SnSiGe(010) slab (Cm), 8.4 Å film, hydrogen-capped | PBE0 | theoretical smallest direct gap: 2.591 eV
orthorhombic germanium(II) sulfide (Pnma) | DFT (PBE) | theoretical smallest direct gap: 1.327 eV; vs lab value: smallest direct gap 1.7 eV (single crystal, 20 K, photoreflectance)
Sn$_{2}$GeSeTe$_{2}$(11$\bar{2}$0) slab (P3m1), 8.7 Å film | DFT (PBE) | theoretical smallest direct gap: 0.811 eV
akimotoite (MgSiO3) (R-3), (11-20) surface, 4.7 Å film | DFT-LDA | theoretical smallest direct gap: 3.939 eV; vs lab value: bulk MgSiO3 (enstatite, Pbca): band gap 8.8 eV (300 K, normal-incidence specular reflectance)
zinc telluride, (10$\bar{1}$0)-cut slab, about 11 Å thick, with S for the outermost Te | DFT (PBEsol) | theoretical smallest direct gap: 1.367 eV
InGa$_{2}$As$_{3}$(100) slab (Imm2), 8.2 Å film | r2SCAN+D3(BJ)-ATM | theoretical smallest direct gap: 1.444 eV
ScGe$_{2}$SbS$_{5}$ (P3m1), 2D sheet, 1 layer | HSE06 hybrid DFT | theoretical smallest direct gap: 1.162 eV
TlGaSeTe (P4/mbm) | DFT (PBE) | theoretical smallest direct gap: 0.625 eV
Sc$_{2}$GaN$_{3}$ (Cmc2$_{1}$) | HSE06 hybrid DFT | theoretical smallest direct gap: 2.145 eV
WSeTe (P$\bar{3}$m1), 2D sheet, 2 layers | rSCAN | theoretical smallest direct gap: 1.440 eV
cubic aluminium arsenide(110) slab, 6.0 Å film | HSE06 hybrid DFT | theoretical smallest direct gap: 1.208 eV; vs lab value: bulk AlAs (F-43m): smallest direct gap 3.13 eV (Gamma-Gamma)
AgAsO2 (C2), (001) surface, 18.9 Å film | HSE06@PBE | theoretical smallest direct gap: 3.780 eV
CsGaS$_{2}$-mC16 (C2/c) | PBE+D3 | theoretical smallest direct gap: 3.170 eV
tetragonal silver gallium disulfide(110) slab, 4.0 Å film | DFT (PBE) | theoretical smallest direct gap: 2.801 eV; vs lab value: bulk AgGaS2 (I-42d): band gap 2.7 eV
NaGaTe₂ (I4/mcm) | HSE06@PBE | theoretical smallest direct gap: 0.844 eV
ordered Si$_{0.5}$Ge$_{0.5}$ (Pmna) | GLLB-SC | theoretical smallest direct gap: 0.970 eV
ordered Hf$_{0.5}$Zr$_{0.5}$O$_{2}$(010) slab (Pc), 15.7 Å film | HSE06@PBE | theoretical smallest direct gap: 5.654 eV
Sc3AlN4 (R-3m), (11-20) surface, 7.8 Å film | HSEsol (remark: doubtful: the step to a band edge, which was taken from another method's bands, may not hold here) | theoretical smallest direct gap: 1.252 eV
chalcopyrite silver aluminium diselenide (I$\bar{4}$2d) | HSE06@PBE | theoretical smallest direct gap: 2.201 eV; vs lab value: band gap 2.55 eV
ordered In$_{0.5}$Ga$_{0.5}$AlO$_{3}$(10$\bar{1}$0) slab (P$\bar{3}$m1), 5.5 Å film | HSE06@PBE | theoretical smallest direct gap: 3.334 eV
4H-carborundum(10$\bar{1}$0) slab, 10.7 Å film, hydrogen-capped | HSE06@PBE | theoretical smallest direct gap: 3.568 eV; vs lab value: bulk SiC (cubic, F-43m): smallest direct gap 6.0 eV (300 K)
ordered Cs$_{0.5}$Rb$_{0.5}$GaS$_{2}$ (C2) | HSE06@PBE | theoretical smallest direct gap: 3.945 eV
ordered InP$_{0.5}$As$_{0.5}$(11$\bar{2}$0) slab (P3m1), 6.3 Å film | optB88-vdW | theoretical smallest direct gap: 1.219 eV
TlInS2-II (R-3m), (11-20) surface, 3.8 Å film | HSE06@PBE | theoretical smallest direct gap: 2.541 eV; vs lab value: bulk TlInS2 (monoclinic layered, C2/c): smallest direct gap 2.28 eV (300 K, optical measurements)